First-principles data

Task: estimate the LDA result for delafossite copper indium oxide (R-3m, No. 166) (-1.5% strain along [1-100], no Poisson relaxation).
Answer: energy relative to the unstrained structure 1.775 meV per atom and axial stress under uniaxial loading (tensile positive) -2.872 GPa

Task: estimate the PBEsol result for Mn2Rh3Sb (P-3m1, No. 164) (biaxially strained by +1.5% in the (0001) plane) (remark: doubtful).
Answer: energy relative to the unstrained structure 7.023 meV per atom

Task: estimate the r2SCAN result for Hf2Ni4ZnGa (P-3m1).
Answer: length of lattice vector a 4.037 Å, lattice parameter c 7.948 Å, density 10.76 g/cm^3, average nearest-neighbor distance ⟨dNN⟩ 2.488 Å, shortest Ga–neighbor distance in the first coordination shell 2.430 Å and longest Ga–X distance (X = first-shell neighbor) 2.430 Å

Q: What does LDA+SOC give for Co4CuIn (F-43m) (spins parallel)?
A: The total magnetic moment per atom is 0.97 μB/atom.

Q: What does HSE06 give for Rb2PtBrCl2I (Amm2, No. 38)?
A: The formation energy is -1.38 eV per atom.

Task: estimate the PET-OMat-S (machine-learned potential) result for PdCo2PtSn2 (P3m1, No. 156).
Answer: formation energy -0.11 eV per atom

Task: estimate the PET-OMat-S (machine-learned potential) result for ScAlSi2 (P-3m1, No. 164) (remark: without LO-TO splitting).
Answer: highest Γ-point phonon frequency 399 cm^-1

Task: estimate the RPA@r2SCAN result for AgRuNi2C (P4/mmm, No. 123).
Answer: formation energy 0.26 eV per atom

Task: estimate the PBEsol result for MnPd5Co6 (Cmmm).
Answer: density of states within about 0.4 eV of the Fermi energy 1.253 states/eV per atom, spin polarisation near the Fermi level -54.27 % and largest local magnetic moment (spin contribution) 3.154 μ_B

Q: What does optB88-vdW give for Ta3Cr2 (I4/mmm, No. 139)?
A: The density of states within about 0.2 eV of the Fermi energy is 1.132 states/eV per atom.

Q: What does HSE12s give for PdAuAl2 (P-3m1, No. 164) (in the PdAuIn2 lattice)?
A: The calculated Eg is 0.00 eV.

Q: What does r2SCAN give for TaAl8 (I4/mmm, No. 139) (in the CrAl8 lattice)?
A: The calculated Eg is 0.00 eV.

Q: What does PET-MAD-S 1.6 (machine-learned potential) give for KLiCrO4 (I-4, No. 82) (biaxially strained by -1% in the (001) plane)?
A: The average volume per atom is 17.1 Å3/atom.
Experimentally, unstrained KLiCrO4 (Pna21) has a volume of 15.01 Å³/atom (diffraction).

Q: What does PBEsol+DMFT give for MgCr2TaO6 (R3) (on the lattice of MgV2TaO6)?
A: The largest paramagnetic-state d-shell local moment at long times is 3.799 μ_B and the maximum instantaneous local moment of a d shell is 3.870 μ_B.

Q: What does rigid-ion Morse (force field) give for Mg6GeO8 (Fm-3m)?
A: The lowest q = 0 optical phonon frequency ν_opt (minus sign if imaginary) is 166.5 cm^-1.

Q: What does PBEsol give for Sc4NbGa3 (I4/mmm, No. 139)?
A: The formation energy is -0.44 eV per atom.

Task: estimate the PBEsol+SOC result for TiCrIrZn (F-43m, No. 216).
Answer: density of states within about 0.2 eV of the Fermi energy 0.273 states/eV per atom, largest local magnetic moment (spin contribution) 2.799 μ_B and largest absolute orbital contribution to an atom's magnetic moment 0.044 μ_B

Task: estimate the WC result for Pb2CdBeTe4 (P3m1, No. 156).
Answer: electron effective mass 0.57 m_0

Task: estimate the HLE17 result for In2SnF4 (I4/mmm).
Answer: electron effective mass 0.39 m_0

Q: What does LDA give for RuIrNi2Al4 (Pmm2, No. 25) (biaxially strained by +2.25% in the (001) plane) (remark: doubtful: the k-mesh, or the interpolation on it, may be too coarse)?
A: The density of states within about 0.2 eV of the Fermi energy is 0.437 states/eV per atom.

Q: What does PBEsol give for GaAl4As4Sb (I-4m2, No. 119)?
A: The directionally averaged hole effective mass (harmonic mean) is 0.190 m_0, the Voigt–Reuss–Hill shear modulus is 37.03 GPa, the Young's modulus (Voigt–Reuss–Hill average) is 93.81 GPa, the elastic modulus C11 is 124.1 GPa and the elastic modulus C12 is 27.26 GPa.

Q: What does PBEsol give for CaLa2TiO6 (R-3, No. 148) (in the CaLa2ZrO6 lattice)?
A: The strong-absorption onset (α = 10 μm⁻¹) is 3.395 eV, the R at 589 nm is 17.49 %, the index of refraction n for 589 nm light is 2.438, the extinction coefficient at 589 nm is 0.000, the index of refraction n for 193 nm light is 2.383 and the extinction coefficient at 193 nm is 1.147.

Q: What does PET-OMat-S (machine-learned potential) give for Cs2CrClBr5 (I4mm) (+1.2% biaxial strain in the (001) plane)?
A: The average volume per atom is 36.2 Å3/atom.

Q: What does DD-RSH-CAM give for Rb2SnPo2 (Ibam, No. 72)?
A: The calculated smallest direct gap is 1.585 eV.

Task: estimate the GFN1-xTB (tight binding) result for ZrSi4C5 (P3m1, No. 156).
Answer: electron effective mass 5.02 m_0

Task: estimate the vdW-DF-cx result for Sn5Ge3O8 (P4mm, No. 99) (biaxially strained by -1.2% in the (001) plane).
Answer: calculated Eg 0.35 eV

Q: What does evGW@r2SCAN give for B2PAs (R3m, No. 160) (biaxially strained by -2.4% in the (10-10) plane)?
A: The calculated smallest direct gap is 3.690 eV.

Q: What does rVV10 give for Ta2PdS6 (C2/m) (+1.5% biaxial strain in the (001) plane)?
A: The average volume per atom is 20.6 Å3/atom.
In experiments on unstrained Ta2PdS6 (C2/m), the volume is 19.25 Å³/atom (diffraction).

Task: estimate the PBEsol result for Hg2ZnSe2Te (I-4m2, No. 119).
Answer: elastic modulus C44 21.29 GPa, polycrystalline Poisson's ratio ν (Hill average) 0.357, aggregate compressional wave velocity VP 3.158 km s⁻¹, speed of sound (shear waves, polycrystal) 1.490 km s⁻¹ and θD^el 163.7 K

Task: estimate the HSE06 result for TiTa2Cu (P4mm, No. 99).
Answer: density of states within about 0.2 eV of the Fermi energy 0.705 states/eV per atom and average band velocity magnitude at EF 4.748 10⁵ m/s

Q: What does r2SCAN give for Mg3Y2Co2 (C2/m)?
A: The density of states within about 0.2 eV of the Fermi energy is 0.677 states/eV per atom.

Q: What does HSE06 give for BaPbAl4Se4Te4 (C222, No. 21)?
A: The calculated Eg is 2.57 eV.